Calculated properties

compound	symmetry	case	experiment	functional	result
Cs2Co3O4	C2/c	-	-	PBE+U	volume 17 Å³ per atom
orthorhombic tridymite (silica)	C2221	+1.5% (001) biaxial strain	SiO2 (C2221): a = 5.034, b = 8.755, c = 8.212 Å (diffraction, on the paper's own axes); unstrained SiO2 (α-tridymite, C2221): density 2.26 g/cm³ (natural mineral)	DFT (PBEsol)	unit-cell edge length a 5.075 Å; cell parameter along the b axis 9.015 Å; lattice constant c 8.323 Å; density 2.096 g/cc; average nearest-neighbor distance ⟨d_NN⟩ 1.615 Å; minimum distance from Si to its nearest neighbors 1.610 Å